KBe2B3O7 (C2/c) was studied in r2SCAN shifted to the HSE06 gap, where its refractive index at long wavelengths equals 1.56, its electronic permittivity equals 2.42, its refractive index at 589 nm equals 1.57, its birefringence at long wavelengths equals 0.073, its birefringence at 589 nm equals 0.075 and its Abbe number equals 84.
Within r2SCAN+rVV10, NdSb2 (Cmce) is found to have an elastic constant (C44) of 30.4 GPa, an elastic constant (C55) of 22.7 GPa and an elastic constant (C66) of 25.8 GPa.
K4Ac3PaS8 (R-3m, rhombohedral) was studied in r2SCAN+rVV10, where its formation energy equals -2.05 eV per atom.
Within r²SCAN, Pd5AuAl (P4/mmm, tetragonal) is found to have a colour CIELAB (L*) of 80, a colour CIELAB (a*) of 1, a colour CIELAB (b*) of 4 and a colour CIELAB (C*) of 4.
indium oxide hydroxide (InO(OH)) (P2_13, cubic) was studied in r²SCAN, where its volume equals 9.5 Å³ per atom. In experiments on InO(OH) (Pmn21), the volume is 9.80 Å³/atom (diffraction).
molybdenum hemicarbide (Mo2C) (P-31m, trigonal) was studied in r²SCAN, where its bulk modulus equals 312 GPa. Experiment gives Mo2C (phase not stated) a bulk modulus of 307 GPa.
Within r2SCAN+rVV10, Cs3Eu2Cl9 (P-3m1) is found to have a mean electron effective mass of 5.60 electron masses.
CaCo4Sn12 (Im-3) was studied in r²SCAN, where its field gradient's asymmetry (Sn) equals 0.34.
Rb2HfBr4Cl2 (C2/m, monoclinic) was studied in r2SCAN+rVV10, where its hole mass (along b) equals 0.80 m_e and its hole mass (along c) equals 1.0 m_e.
Within HSE06, Pb4CrSb3O13 (R3m, rhombohedral) is found to have a sizes of the largest moments within atomic spheres (Cr) of 2.49 μB.
Within r²SCAN, Ru4Rh5 (I4/mmm, tetragonal) is found to have an absorption of a small sphere in water (400 to 700 nm) of 5.7 μm²/μm³ and an absorption of a small sphere in water (700 to 1350 nm) of 1.4 μm²/μm³.
Within r²SCAN, YAuO2 (R-3m, rhombohedral) is found to have a mean Bader basin volume (Y) of 12.7 Å³, a mean Bader basin volume (Au) of 25.8 Å³ and a mean Bader basin volume (O) of 13.7 Å³.
Within HSE06, Pb2FeO5 (Cmcm) is found to have a sizes of the largest moments within atomic spheres (Fe) of 3.94 μB.
Tl2AcBiS4 (P2/m, monoclinic) was studied in r2SCAN + SOC, where its valence spin splitting equals 0.00 meV, its valence spin splitting coefficient α equals 0.00 eV Å, its conduction spin splitting equals 0.00 meV and its conduction spin splitting coefficient α equals 0.00 eV Å.
Within r²SCAN, ZrPtAu (Cmcm, orthorhombic) is found to have an interband ε2 (3 eV) of 15 and an interband ε2 (5 eV) of 16.
Within r2SCAN+rVV10, Rb2Ho2NpSe6 (C2/m) is found to have a net moment without 4f moments of 0.00 μB per formula unit.